## BN (No. 187)
GFN1-xTB (tight binding) results
mean atomic volume: 9.3 Å3/atom
measured: BN (F-43m): volume = 5.91 Å³/atom (diffraction)